Simulation summary

compound & symmetry & system & functional & remark & average volume per atom [A^3/atom] & lab value \\
\hline
BaCaBiBr & R-3m & - & GGA-PBEsol & - & 38 & - \\
Cs2KNi2F7 & I4/mmm & - & PBE+U & - & 17 & - \\
gallium orthoniobate & P-1 & - & MACE-MPA-0 (machine-learned potential) & - & 13 & GaNbO4 (C2): volume 12.59 Å³/atom (diffraction) \\
YRu3Si2 & P6/mmm & -1% biaxial strain in the (10-10) plane & r²SCAN & - & 16 & - \\
HfZr2Pd4Ge2Si2 & Immm & - & GGA-PBEsol & - & 16 & - \\
In4GaN4As & I-4m2 & - & PET-MAD-S 1.6 (machine-learned potential) & - & 17 & - \\
L12 PtNi3 & - & +1% biaxial strain in the (111) plane & GGA-PBEsol & - & 12 & - \\
ScBiO4 & Cmmm & +1% biaxial strain in the (010) plane & MACE-MPA-0 (machine-learned potential) & - & 14 & - \\
C24H14N2O2Te2 & P21/c & - & LDA & - & 10 & - \\
GaAl4N2As3 & I-4m2 & at 12 GPa & HSE & - & 15 & - \\
selenious anhydride & Cc & - & rev-vdW-DF2 & doubtful: it relaxed to a cell whose proportions differ from the given one's by over 8% & 16 & SeO2 (P42/mbc): volume 14.75 Å³/atom (286 K, diffraction) \\
gamma-titanium monoaluminide & - & -1% uniaxial strain along [001] & r²SCAN & - & 16 & - \\
antiperovskite Sc3InN & Pm-3m & +1.5% uniaxial strain along [001] & vdW-DF-cx & - & 18 & unstrained Sc3InN (Pm-3m): volume 17.60 Å³/atom (diffraction) \\
Na4HgP2 & R-3m & -1.5% uniaxial strain along [0001] & r²SCAN & - & 26 & unstrained Na4HgP2 (R-3m): volume 26.32 Å³/atom (diffraction) \\
W4ReMo3Sn4 & Amm2 & +1.5% biaxial strain in the (100) plane & PET-MAD-S 1.6 (machine-learned potential) & - & 19 & - \\
RbCdSbCl6 & P312 & -1.2% biaxial strain in the (0001) plane & GGA-PBEsol & - & 32 & - \\
Co & Fm-3m & - & EAM (force field) & - & 11 & volume 11.17 Å³/atom (diffraction) \\
Pb2Zn3S5 & R3m & at 6 GPa & HSE & - & 23 & - \\
CaIr2In2 & I4/mmm & +1% uniaxial strain along [001] & SevenNet-0 (machine-learned potential) & - & 22 & - \\
elemental nitrogen & Immm & at 3 GPa & MACE-MPA-0+D3(BJ) (machine-learned potential) & doubtful: it relaxed to a cell whose proportions differ from the given one's by over 8% & 17 & - \\
ZrNb2C2 & Immm & - & r2SCAN+SOC & - & 14 & - \\
Li2Lu2Pd2SiGe & R3m & - & HSE & - & 16 & - \\
Ta2NbC3 & I4/mmm & - & GGA-PBEsol & - & 11 & - \\
SrGeN2O8 & C2/m & - & MACE-MPA-0 (machine-learned potential) & - & 12 & - \\